Simulation summary

| crystal | space group | theory | bulk modulus (K) [GPa] | G [GPa] | Young modulus [GPa] | measured |
|---|---|---|---|---|---|---|
| monoclinic sodium azide | Cm | r²SCAN | 25 | 10 | 25 | NaN3 (C2/m): bulk modulus = 17.56 GPa (equation of state) |
| tetragonal WRaO₄ | I4₁/a | r²SCAN | 59 | 23 | 60 | - |